Calculated properties

Q: What does SevenNet-0 (machine-learned potential) give for PtNiGeSi (Pmn21)?
A: The bulk modulus is 140 GPa.

Q: What does DFT (PBEsol) give for Sn2GeSeTe2 (P3m1)?
A: The bulk modulus is 43 GPa.

Q: What does MACE-MPA-0 (machine-learned potential) give for GeC3 (P-4m2)?
A: The bulk modulus is 207 GPa.

Q: What does SevenNet-0 (machine-learned potential) give for GeSi13 (R3m)?
A: The bulk modulus is 93 GPa.

Task: estimate the PET-OMAD-S (machine-learned potential) result for Ta2WCN2 (Amm2).
Answer: bulk modulus 314 GPa

Q: What does DFT (PBE) give for ordered Si1.5Sn0.5C (P3m1)?
A: The bulk modulus is 103 GPa.

Task: estimate the rigid-ion Morse (force field) result for Zn4TiSiO8 (F-43m).
Answer: bulk modulus 175 GPa

Q: What does r2SCAN meta-GGA give for Cu (Fm-3m)?
A: The bulk modulus is 162 GPa.
As measured, it has a bulk modulus of 140 GPa (cold-drawn).

Task: estimate the PET-OMat-S (machine-learned potential) result for GaAl5PSb5 (Pm).
Answer: bulk modulus 51 GPa

Q: What does MACE-MPA-0+D3(BJ) (machine-learned potential) give for MoCrS2Se2 (P3m1)?
A: The bulk modulus is 49 GPa.

Q: What does DFT (PBEsol) give for Sn2MoWO10 (Pm)?
A: The bulk modulus is 21 GPa.

Q: What does PET-OMat-S (machine-learned potential) give for CrHf2CN2 (P3m1)?
A: The bulk modulus is 225 GPa.

Task: estimate the PET-OMat-S (machine-learned potential) result for Na2In3Sn3 (Pmmm).
Answer: bulk modulus 32 GPa

Q: What does SevenNet-l3i5 (machine-learned potential) give for Sn2Ge4Se3Te3 (Cm)?
A: The bulk modulus is 31 GPa.

Task: estimate the PET-OMat-S (machine-learned potential) result for AuYS2 (P3m1).
Answer: bulk modulus 50 GPa

Task: estimate the MACE-MPA-0 (machine-learned potential) result for Mo2CrN3 (P-6m2).
Answer: bulk modulus 392 GPa

Task: estimate the MACE-MPA-0 (machine-learned potential) result for Au4Ag (R-3m).
Answer: bulk modulus 122 GPa

Q: What does PET-OMat-S (machine-learned potential) give for NaLi2AgCl4 (R3m)?
A: The bulk modulus is 30 GPa.

Task: estimate the PET-OMat-S (machine-learned potential) result for Zr3CN (R-3).
Answer: bulk modulus 177 GPa

Task: estimate the PET-OMat-S (machine-learned potential) result for BaHfGe2Cl (Cc).
Answer: bulk modulus 33 GPa

Task: estimate the PET-MAD-S 1.6 (machine-learned potential) result for CsKNa8Ba2 (P3m1).
Answer: bulk modulus 7 GPa

Q: What does DFT (PBE) give for HfTi2Si3C6 (P31m)?
A: The bulk modulus is 173 GPa.

Task: estimate the PET-MAD-S 1.6 (machine-learned potential) result for KRb2Au3Sb2 (R-3m).
Answer: bulk modulus 22 GPa

Q: What does DFT-LDA give for α-CuInSe2?
A: The bulk modulus is 68 GPa.
When it is measured, the bulk modulus is 72 GPa (X-ray diffraction in a diamond anvil cell).